formula  space group  system  experimental value  theory  remark  highest optical phonon frequency at Γ [cm^-1]
IrRhCu6  P-6m2  -  -  PET-OMAD-S (machine-learned potential)  without LO-TO splitting  264
Ge3Si5  Cm  -1.5% uniaxial strain along [100]  -  Tersoff (force field)  without LO-TO splitting  518
B2 ruthenium monoaluminide  Pm-3m  -  -  rev-vdW-DF2  without LO-TO splitting  308
InAlO3  Cm  -  -  GGA-PBE  without LO-TO splitting  746
rutile-type zirconium(IV) oxide  P42/mnm  -  ZrO2 (monoclinic, P21/c): highest zone-centre phonon 757 cm⁻¹ (highest Raman-active mode, Raman spectroscopy)  GGA-PBE  without LO-TO splitting  749
MnPdPt3Ni3  P4mm  -  -  SevenNet-l3i5 (machine-learned potential)  without LO-TO splitting  270
MgPdO2  Pmna  -  -  SevenNet-0 (machine-learned potential)  without LO-TO splitting  562
platinum(IV) selenide  -  free-standing 2D crystal, +1% uniaxial strain in its plane, at right angles to a shortest lattice vector  -  GGA-PBEsol  without LO-TO splitting  230
GaAlSb2  P-4m2  -1% biaxial strain in the (001) plane  -  RPBE  without LO-TO splitting  317
WReS6  P4/m  -  -  MACE-MPA-0 (machine-learned potential)  without LO-TO splitting  339
La2NiSnO6  P4/mmm  -  -  PET-OMat-S (machine-learned potential)  without LO-TO splitting  773
TiCo2Al  P4/mmm  -2.4% uniaxial strain along [001], other dimensions held  -  LDA  without LO-TO splitting  442
In3Ga3P2As4  Pm  -  -  MACE-MPA-0 (machine-learned potential)  without LO-TO splitting  328
Cd2AsBr  P3m1  -  -  GGA-PBEsol  without LO-TO splitting  209
AuPb4  Ccce  -  -  MACE-MPA-0 (machine-learned potential)  without LO-TO splitting  95
wurtzite indium mononitride  P63mc  +0.75% uniaxial strain along [1-100]  InN (F-43m): highest zone-centre phonon 457 cm⁻¹ (film, Raman scattering)  GGA-PBEsol  without LO-TO splitting  559
Li2H2SbCl  Pm  -  -  PET-OMat-S (machine-learned potential)  without LO-TO splitting  1887
MoN  P63/mmc  +2% biaxial strain in the (0001) plane  -  MACE-MPA-0 (machine-learned potential)  without LO-TO splitting  603
Ga3AlAs2Sb2  Cm  -  -  GGA-PBEsol  without LO-TO splitting  350
Al3PAsSb  Imm2  -  -  PET-OMat-S (machine-learned potential)  without LO-TO splitting  392
CsCl-type ZnLa  -  -  -  PET-OMat-S (machine-learned potential)  without LO-TO splitting  113
MoSSe  P63mc  +1.6% uniaxial strain along [1-100]  MoSSe (P3m1): highest zone-centre phonon 442 cm⁻¹ (film, 1 layer, 10 K, Raman)  GFN1-xTB (tight binding)  doubtful: it relaxed to a cell whose proportions differ from the given one's by over 8%; without LO-TO splitting  362
cubic calcium titanium trioxide  Pm-3m  -  -  GGA-PBEsol  without LO-TO splitting  590
Ge3Si  P-6m2  -  -  GFN1-xTB (tight binding)  without LO-TO splitting  327
hcp copper  P63/mmc  +2% biaxial strain in the (0001) plane, other dimensions held  -  GGA-PBEsol  without LO-TO splitting  240
Ti2CSn MAX phase  -  +1.6% biaxial strain in the (0001) plane  -  GGA-PBEsol  without LO-TO splitting  607
RhAl2  Fm-3m  -  -  r²SCAN  without LO-TO splitting  313
InGa3S4  P3m1  -  -  PET-MAD-S 1.6+D3(BJ) (machine-learned potential)  without LO-TO splitting  352
In5GaAs6  P-4m2  at 0.5 GPa  -  r²SCAN  doubtful: the pseudopotential, basis or grid may have caused an error; without LO-TO splitting  249
SiGe  Cm  +0.8% biaxial strain in the (010) plane  Si0.5Ge0.5 (diamond-type random alloy, Fd-3m): highest zone-centre phonon 490 cm⁻¹ (film, 300 K, Raman scattering)  GFN1-xTB (tight binding)  without LO-TO splitting  424
tin triphosphide  R-3m  +4.5% uniaxial strain along [0001], other dimensions held  -  GGA-PBE  without LO-TO splitting  397
lutetium(III) fluoride  P-3m1  -1.2% biaxial strain in the (0001) plane  unstrained LuF3 (Pnma): highest zone-centre phonon 528 cm⁻¹ (295 K, polarized Raman)  GGA-PBE  without LO-TO splitting  450